Simulation summary

With PBE, we obtain for B2 LaMg (Pm-3m) (+1% equibiaxial strain in (110)) a volume of 31.7 Å³/atom. Experiment gives unstrained LaMg (Pm-3m) a volume of 31.17 Å³/atom (diffraction). With MACE-MPA-0+D3(BJ) (machine-learned potential), we obtain for InGaS2 (P-6m2) a C44 of 6.50 GPa.